gadolinium monosilicide (space group Pnma) by rVV10 => volume 23 Å³ per atom [lab value: volume 22.12 Å³/atom (diffraction)]
hcp Y (space group P63/mmc) by LAK => volume 35 Å³ per atom [lab value: volume 33.18 Å³/atom (diffraction)]
Cs2Sb (space group Pnma) by r2SCAN-L => volume 49 Å³ per atom [lab value: volume 46.27 Å³/atom (diffraction)]
B20 osmium monosilicide by BLYP => volume 15 Å³ per atom [lab value: volume 13.22 Å³/atom (diffraction)]